Computed values

compound & symmetry & system & theory & remark & result & measured \\
\hline
CrFePtNi & Pmm2 & - & rSCAN & - & volume 12.8 A^3/atom & - \\
BAlAsSb & Pmm2 & - & DFT-PBEsol & - & longest As bond length in the first coordination shell 2.432 Å & - \\
HfSSe & - & sheet, +1.6% uniaxial strain along a shortest lattice vector, other dimensions held & SCAN & - & IP 6.12 eV & - \\
rutile-type silica & - & - & DFT-HSE06 & - & calculated Eg^dir 7.466 eV & optical gap = 8.75 eV (single crystal, 290 K, optical absorption threshold) \\
Hf3W3C5 & Cm & - & SCAN & doubtful: it includes the strain energy of another functional's geometry & ΔEf -0.49 eV per atom & - \\
ScGa2AlO6 & R3 & -1.5% biaxial strain in the (0001) plane & DFT-PBE & - & a-axis lattice constant 4.996 Å; c-axis length 13.87 Å; mass per unit volume 5.109 g/cm³; mean nearest-neighbor separation 1.924 Å; minimum first-shell distance around Ga 1.943 Å; longest Ga bond length in the first coordination shell 2.134 Å & - \\
AuCrTe2 & P-3m1 & - & DFT (LDA) & - & magnetization M 0.00 μB/atom & - \\
LaScSb2O6 & R3m & - & r2SCAN+rVV10 & - & directional harmonic mean hole mass ⟨1/mh*⟩⁻¹ 2.579 m_0 & - \\
tetragonal perovskite barium titanate & - & -1% uniaxial strain along [100] & DFT-r2SCAN & - & lowest zone-center optical phonon frequency (negative if imaginary) -136.1 cm⁻¹ & - \\
alpha-cadmium sulfate & - & +3% biaxial strain in the (001) plane & DFT-r2SCAN & - & lowest zone-center optical phonon frequency (negative if imaginary) 59.59 cm⁻¹ & - \\
Lu2InGaO6 & P-6m2 & - & DFT-PBE & - & effective mass of electrons 0.33 m_0 & - \\
TiNbO4 & I-4m2 & +1.12% shear strain between [100] and [001] & DFT-PBEsol & - & magnetization M 0.09 μB/atom & - \\
ZnGePAs & R3m & -1% biaxial strain in the (0001) plane & DFT-PBE & - & volume 21.9 A^3/atom & - \\
CdBrI & - & sheet, +1.6% biaxial strain in its plane & DFT-PBE & - & lowest zone-center optical phonon frequency (negative if imaginary) 54.07 cm⁻¹ & - \\
WCoSi4 & P4/mmm & - & SevenNet-l3i5 (machine-learned potential) & - & elastic constant C44 94.56 GPa & - \\
ZnNb2Se6 & P42/mnm & at 4 GPa & DFT-PBEsol & - & volume 22.2 A^3/atom & - \\
CaGeCS & Pmm2 & - & HSE06+D3(BJ) & - & calculated Eg^dir 1.551 eV & - \\
AuCuIn2O4 & C2/m & -1.6% uniaxial strain along [100] & DFT-PBEsol & doubtful: the gap is so narrow that the bands may be inverted & directional harmonic mean hole mass ⟨1/mh*⟩⁻¹ 1.088 m_0 & - \\
GaAl3NSb3 & Cm & - & DFT-PBEsol & - & mass per unit volume 4.750 g/cm³; mean nearest-neighbor separation 2.289 Å; a-axis lattice constant 13.34 Å; b-axis lattice constant 3.972 Å; c-axis length 7.123 Å; β angle of the conventional unit cell 100.9 deg & - \\
HfMoS2Te2 & P3m1 & +1.6% biaxial strain in the (0001) plane & rev-vdW-DF2 & - & volume 23.7 A^3/atom & - \\
SrCdOTe & Cmcm & - & revPBE+D3(BJ) & - & directional harmonic mean hole mass ⟨1/mh*⟩⁻¹ 0.189 m_0 & - \\
HfNiGe5 & P4/mmm & - & DFT-PBE & - & ΔEf -0.01 eV per atom & - \\
Cd2Hg2STe3 & Pm & -2.4% biaxial strain in the (100) plane & Stillinger-Weber (force field) & - & strain energy 6.804 meV atom⁻¹; average in-plane stress (tensile positive) -1.489 GPa & - \\
platinum diarsenide (PtAs2) & Pa-3 & - & rev-vdW-DF2 & - & modulus of rigidity (Hill average) 83.86 GPa; Hill-averaged Young's modulus 208.8 GPa; elastic constant C11 291.1 GPa; elastic constant C12 59.09 GPa; elastic constant C44 67.35 GPa; Poisson's ratio (Hill) 0.245 & - \\